formula & case & method & calculated electronic band gap [eV] & experimental value \\
\hline
Pu2C3-type Y$_2$C$_3$ & +2.25% biaxial strain parallel to (001), zero out-of-plane strain & DFT-LDA & 0.00 & unstrained Y2C3 (I-43d): band gap 0 eV (a metal, no gap) \\